We ran hybrid DFT (HSE06) on NaSb (I4<sub>1</sub>/acd, no. 142) and found that its volume is 30.0 Å³/atom. Measurements on NaSb (P21/c) find a volume of 29.80 Å³/atom (diffraction).